PBE run on 2H-ZnS, -3.6% uniaxial strain parallel to [11-20] finished: hole mass (harmonic mean over directions) = 0.451 m_e [experiment: unstrained ZnS (P63mc): hole mass 1.4 m_e (along c, top)]
MACE-MPA-0+D3(BJ) (machine-learned potential) run on monoclinic ZrTi3O8 (#8), (100) in-plane biaxial strain of -3% finished: volume = 12.5 Å³ per atom